compound & symmetry & case & theory & remark & result & measured \\
\hline
protactinium tetrachloride(001) surface & I4_1/amd & 13.1 Å thick & mTASK & - & maximum local spin moment 1.127 Bohr magnetons & - \\
PtAl4Ge & P4/mmm & (101) surface, 3.4 Å film & r2SCAN meta-GGA & - & electron work function 4.12 eV & - \\
Au3In2Bi2 & C2/m & - & r2SCAN meta-GGA & - & formation energy from the elements -0.06 eV atom⁻¹ & - \\
Ta4SiSe8 & F-43m & substitutional As on the Si site, 1 of 4 replaced & vdW-DF3-opt2 & - & electronic density of states near the Fermi level (within about 0.4 eV) 0.543 states/eV per atom & - \\
AsP & P2/m & sheet, 3 layers & rVV10 & - & cleavage energy 0.51 J/m^2 & - \\
Al3Zr2(110) surface & P4/m & 4.7 Å thick & HSE12s & - & electron work function 3.62 eV & - \\
Ag5Pt3(110) surface & P4/mmm & 5.9 Å thick & BLYP & - & electron work function 4.33 eV & - \\
tin arsenide & I4mm & neutral As vacancy, Sn-rich limit, 32-atom supercell & r2SCAN meta-GGA & - & defect formation enthalpy ΔHf 0.97 eV & - \\
AlZn4Au5 & P4/mmm & - & PET-MAD-S 1.6 (machine-learned potential) & doubtful: it relaxed to a cell whose proportions differ from the given one's by over 8% & formation energy from the elements -0.22 eV atom⁻¹ & - \\
Al2Ga5As2Sb5 & P1 & substitutional P on the Sb site (site 1 of 5), 1 of 10 replaced & HISS & - & theoretical largest energy gap near the Fermi level 1.127 eV; theoretical gap between the highest occupied and lowest unoccupied levels 1.127 eV & - \\
Al2AgSrSi(100) surface & Imm2 & 4.2 Å thick & DFT-LDA & doubtful: it includes the strain energy of another functional's geometry & surface energy 1.11 J/m^2 & - \\
Ba2SiO2S2(010) surface & P2_1/m & 9.1 Å thick & r2SCAN+D4 & - & theoretical Eg 3.63 eV & - \\
CuPtMg4 & I422 & neutral Cu vacancy, vs. pure elements, 48 atoms/cell & HSE06 hybrid DFT & doubtful: it includes the strain energy of another functional's geometry & defect formation enthalpy ΔHf 0.70 eV & - \\
NiRu3Mo2 & P-6m2 & - & r2SCAN meta-GGA & doubtful & polycrystalline shear modulus in the Voigt-Reuss-Hill approximation 113.9 GPa; VRH-averaged elastic modulus E 299.8 GPa; C11 427.9 GPa; C12 204.4 GPa; C13 174.0 GPa; C33 478.8 GPa & - \\
TlKS3 & Cc & substitutional Se on the S site (next to 2 S), 1 of 24 replaced & HSE06 hybrid DFT & - & theoretical largest energy gap near the Fermi level 1.769 eV; theoretical gap between the highest occupied and lowest unoccupied levels 1.769 eV & - \\
Cd2SeTe(100) surface & Pmn2_1 & 6.7 Å thick & HSE06@PBE & - & theoretical Eg 2.17 eV & - \\
Hg2CdTe3 & F222 & - & Stillinger-Weber (force field) & doubtful: it relaxed to a cell whose proportions differ from the given one's by over 8%; without LO-TO splitting & top zone-centre optical mode 132 cm-1 & - \\
vacancy-ordered double perovskite rubidium hexachlorozirconate(111) surface & Fm-3m & 11.7 Å thick & HSE06 hybrid DFT & - & surface energy 0.05 J/m^2 & - \\
CoNiCu & P4mm & - & DFT-LDA & - & theoretical Eg 0.00 eV & - \\
VNbO5(010) surface & P2_1/m & 3.7 Å thick & HISS & - & ionization potential (IP) 8.79 eV & - \\
Ga2BaB2O7 & R32 & - & r2SCAN meta-GGA & - & mean atomic volume 15.7 A^3/atom & Ga2BaB2O7 (Cmcm): volume = 12.36 Å³/atom (diffraction) \\
Sn2TiZr2Se10 & C2/m & neutral Se vacancy (next to 1 Ti and 2 Zr), 30-atom supercell & r2SCAN+D3(BJ) & - & average outward displacement of the defect's nearest neighbors 0.290 angstrom; maximum host-atom displacement 0.377 angstrom & - \\
In2Au3Pd4 & C2/m & - & r2SCAN meta-GGA & - & mean atomic volume 16.8 A^3/atom & - \\
Ti6C3O2 & C2/m & (110) surface, 4.3 Å film & AM05 & - & electronic density of states near the Fermi level (within about 0.2 eV) 0.796 states/eV per atom & - \\